| compound | symmetry | measured | functional | magnetization M [μB per atom] |
|---|---|---|---|---|
| Ti$_{3}$Ag$_{2}$ | I4/mmm, No. 139 | - | DFT (r2SCAN) | 0.09 |
| Ni(H$_{2}$PO$_{2}$)$_{2}$·6H$_{2}$O | C2/c, No. 15 | - | r2SCAN+rVV10 | 0.07 |
| CePt | Cmcm | - | DFT (r2SCAN) | 0.54 |
| Fe3ZnB2 | C2/m | - | DFT (r2SCAN) | 0.00 |
| Fe2GaCl8 | Cm | - | r2SCAN+U+rVV10 | 0.82 |
| Rh$_{2}$CrSi | I4/mmm, No. 139 | - | DFT (r2SCAN) | 0.00 |
| MnBr2 | R-3m | - | r2SCAN+U+rVV10 | 0.00 |
| Sc3Mg2Ag | P4/mmm | - | DFT (r2SCAN) | 0.05 |
| Sc6NiRu2 | Fmmm | - | DFT (r2SCAN) | 0.21 |
| Sc$_{6}$Rh$_{2}$Pd | Fmmm, No. 69 | - | DFT (r2SCAN) | 0.37 |
| Fe(PO$_{4}$)F | C2/c, No. 15 | - | r2SCAN+U | 0.00 |
| Sr$_{3}$CuMnO$_{6}$ | C2/c, No. 15 | - | r2SCAN+U | 0.00 |
| Cu$_{2}$Cr$_{3}$TaS$_{8}$ | Pmna, No. 53 | - | DFT (r2SCAN) | 0.00 |
| Mn$_{2}$FeGa | Fm-3m, No. 225 | Mn2FeGa (tetragonal Heusler (D0_22-type), I4/mmm): saturation moment per atom = 0.1775 μB (5 K, magnetometry) | DFT (r2SCAN) | 0.00 |
| TaNbCrFe | P4mm, No. 99 | - | DFT (r2SCAN) | 0.27 |
| Hf$_{2}$ZrCoIr$_{2}$Al$_{3}$ | Amm2, No. 38 | - | DFT (r2SCAN) | 0.09 |
| MnCr$_{2}$O$_{8}$ | P-3, No. 147 | - | r2SCAN+U+rVV10 | 0.27 |
| Cs2ReF6 | Fm-3m | - | DFT (r2SCAN) | 0.00 |
| BaNiPuS3 | Cmcm | - | DFT (r2SCAN) | 0.67 |
| Pt$_{2}$GaCrO$_{8}$ | Cmmm, No. 65 | - | DFT (r2SCAN) | 0.09 |
| NiCr2S4 | C2/m | - | DFT (r2SCAN) | 0.00 |
| V2Ga3 | P4/m | - | DFT (r2SCAN) | 0.00 |
| CsCr$_{3}$S$_{5}$ | C2/m, No. 12 | - | DFT (r2SCAN) | 0.33 |
| KNpGeO$_{5}$ | C2/c, No. 15 | - | r2SCAN+U | 0.00 |
| Cu$_{2}$SbBr$_{6}$ | C2/m, No. 12 | - | r2SCAN+U+rVV10 | 0.11 |
| Ti4Pd3Cu4 | Immm | - | DFT (r2SCAN) | 0.00 |
| Na$_{3}$LaU$_{2}$Se$_{6}$ | C2/m, No. 12 | - | r2SCAN+rVV10 | 0.50 |
| AcRhF$_{7}$ | P2$_{1}$, No. 4 | - | DFT (r2SCAN) | 0.00 |
| CoNi$_{2}$Pt$_{3}$ | Cmmm, No. 65 | - | DFT (r2SCAN) | 0.85 |
| Eu$_{3}$ZnNb$_{2}$O$_{9}$ | P-3m1, No. 164 | - | DFT (r2SCAN) | 1.40 |
| Na2CrVSe4 | P2/m | - | DFT (r2SCAN) | 0.62 |
| La2CoC4 | Ibam | - | DFT (r2SCAN) | 0.10 |